First-principles data

PET-MAD-S 1.6 (machine-learned potential) run on In₇As₂Sb₅ (R3m), uniaxial [112̄0] strain of +0.75% finished: lowest optical phonon at the zone centre (negative if imaginary) = 20.77 cm⁻¹
HSE run on WInO₄ (Cmmm), (001) biaxial strain, ε = +1% finished: lowest optical phonon at the zone centre (negative if imaginary) = 101.6 cm⁻¹
SG4 run on Pb₃Sn₃S₂Se₄ (P3̄m1), uniaxial [11̄00] strain of +2.25% finished: lowest optical phonon at the zone centre (negative if imaginary) = 31.67 cm⁻¹
PET-OMAD-S (machine-learned potential) run on BaRh2GeP (I4mm) finished: lowest optical phonon at the zone centre (negative if imaginary) = 82.24 cm⁻¹
SevenNet-0 (machine-learned potential) run on TiMoIr₃Co₃ (P4̄m2) finished: lowest optical phonon at the zone centre (negative if imaginary) = 72.70 cm⁻¹
PET-OMat-S (machine-learned potential) run on Cu₂CdSnSe₃S (Cm) finished: lowest optical phonon at the zone centre (negative if imaginary) = 46.92 cm⁻¹
GGA-PBEsol run on Ca₃SiO (Imma), uniaxial [010] strain of -1.2% finished: lowest optical phonon at the zone centre (negative if imaginary) = 13.87 cm⁻¹
GGA-PBEsol run on K₃TaS₂Se₂ (Fmm2) finished: lowest optical phonon at the zone centre (negative if imaginary) = 54.29 cm⁻¹, mean electronic relative permittivity = 4.126, long-wavelength refractive index (mean over directions) = 2.031
GGA-PBEsol run on carbon dioxide (CO₂) (C2), (001) biaxial strain, ε = -1% finished: lowest optical phonon at the zone centre (negative if imaginary) = 148.4 cm⁻¹, mean electronic relative permittivity = 2.797, long-wavelength refractive index (mean over directions) = 1.672; vs expt.: unstrained CO2 (solid, Pa-3): refractive index 1.41 (at 589 nm)
SevenNet-l3i5 (machine-learned potential) run on PbRu2O6 (P-31m), on the lattice of PbMn2O6 finished: lowest optical phonon at the zone centre (negative if imaginary) = -66.68 cm⁻¹
r²SCAN run on W₃SiGe₅ (C2), sheared by +3.6% between the [001] and [010] axes finished: lowest optical phonon at the zone centre (negative if imaginary) = 114.9 cm⁻¹
HSE run on spinel cadmium indate (Fd3̄m), ε_biax = +2.4% in the (111) plane, all other strains zero finished: lowest optical phonon at the zone centre (negative if imaginary) = 90.99 cm⁻¹
GGA-PBEsol run on CrB-type YGe (Cmcm), +2.4% shear strain between [010] and [100] finished: lowest optical phonon at the zone centre (negative if imaginary) = 108.1 cm⁻¹
PET-OMat-S (machine-learned potential) run on Zr₂NiAl (Pmm2) finished: lowest optical phonon at the zone centre (negative if imaginary) = 74.94 cm⁻¹
GGA-PBEsol run on Au7Sn (Fm-3m) finished: lowest optical phonon at the zone centre (negative if imaginary) = 38.77 cm⁻¹
r²SCAN run on cubic spinel germanium nitride finished: lowest optical phonon at the zone centre (negative if imaginary) = 155.2 cm⁻¹, mean electronic relative permittivity = 6.312, long-wavelength refractive index (mean over directions) = 2.512, birefringence (extraordinary less ordinary index) = 0.000; vs expt.: refractive index 2.4 (Brillouin scattering combined with laser ultrasonics)
GGA-PBEsol run on Ir2CoGa (P4/mmm) (remark: not the ground state) finished: lowest optical phonon at the zone centre (negative if imaginary) = 16.12 cm⁻¹
SevenNet-0 (machine-learned potential) run on BaBiS3 (Imma) finished: lowest optical phonon at the zone centre (negative if imaginary) = -39.65 cm⁻¹
r²SCAN run on MgIn₂GeN₄ (I4̄2m) finished: lowest optical phonon at the zone centre (negative if imaginary) = 142.8 cm⁻¹
EAM (force field) run on CoPdNi₄ (Cmmm), (001) biaxial strain, ε = +0.75% finished: lowest optical phonon at the zone centre (negative if imaginary) = 140.1 cm⁻¹
GGA-PBEsol run on TiNb₂WP₄ (Pmm2) finished: lowest optical phonon at the zone centre (negative if imaginary) = 90.70 cm⁻¹
PET-OMat-S (machine-learned potential) run on L12 Mn₃Pt (Pm3̄m), uniaxial [110] strain of +1.2% finished: lowest optical phonon at the zone centre (negative if imaginary) = 131.2 cm⁻¹
GGA-PBEsol run on hexagonal barium bromide finished: lowest optical phonon at the zone centre (negative if imaginary) = 39.63 cm⁻¹, mean electronic relative permittivity = 3.896, long-wavelength refractive index (mean over directions) = 1.974, birefringence (extraordinary less ordinary index) = -0.029; vs expt.: BaBr2 (Pnma): refractive index 1.793 (at 589 nm)
GGA-PBEsol run on Hf6CdAg5 (Cmm2) finished: lowest optical phonon at the zone centre (negative if imaginary) = 47.65 cm⁻¹